Computed values

With r2SCAN, we obtain for Zr9Ni11 [I4/m] a volume of 15.9 Å³ per atom. As measured, it has a volume of 16.13 Å³/atom (diffraction).

With r2SCAN, we obtain for the potassium copper manganese fluoride K$_{2}$CuMnF$_{6}$ [#139] a largest atomic moment of 3.92 μB, a magnetisation of 0.34 T and a lead of parallel spins over the best other order of 71 meV per magnetic atom.

With r2SCAN, we obtain for KAl(BO3)F [P321] an energy of formation of -2.97 eV per atom.

With HSE06, we obtain for Cu$_{2}$S$_{3}$Si [#44] a calculated least direct gap of 1.18 eV. Experiment gives Cu2S3Si (Cc) a band gap of 2.56 eV (powder).

With r²SCAN+rVV10, we obtain for Ba$_{2}$SiTe$_{4}$ [#11] a net moment of 0.00 μB per atom.

With r²SCAN+rVV10, we obtain for the thallium copper oxide TlCuO [#129] a volume of 18.2 Å³ per atom.

Calculations on the iron cobalt arsenide FeCoAs$_{2}$ [#26] with r2SCAN yield a net moment of 0.00 μB per atom.

With HSEsol, we obtain for KMgP [P213] a calculated band gap of 1.79 eV.

Calculations on ILa$_{2}$P [#194] with r²SCAN+rVV10 yield a net moment of 0.00 μB per atom.

With r²SCAN+U+rVV10, we obtain for the manganese chloride Mn$_{3}$Cl$_{5}$ [#164] a largest atomic moment of 4.49 μB, a magnetisation of 0.00 T and a lead of parallel spins over the best other order of -105 meV per magnetic atom.

With PBEsol, we obtain for the radium barium uranium oxide Ra$_{2}$BaUO$_{6}$ [#1] an energy of formation of -3.00 eV per atom.

With PET-OMat corrected by r²SCAN, by classical dynamics at 300 K, we obtain for monoclinic terbium(III) oxide a linear thermal expansion at 300 K in dynamics under a potential corrected by DFT of 10.4 10⁻⁶/K.

Calculations on intermetallic Li$_{14}$Sr$_{2}$Ga$_{3}$ [#155] with PBEsol yield an energy of formation of -0.13 eV per atom.

With r2SCAN, we obtain for the vanadium ruthenium arsenide VRuAs [#129] a calculated band gap of 0.00 eV.

Calculations on potassium chlorate [#62] with r2SCAN yield a volume of 17.0 Å³ per atom. Experiment gives it a volume of 17.35 Å³/atom (296 K, diffraction).

Calculations on the strontium lutetium tantalum oxide Sr$_{2}$LuTaO$_{6}$ [#11] with HSE06 yield a calculated band gap of 4.49 eV.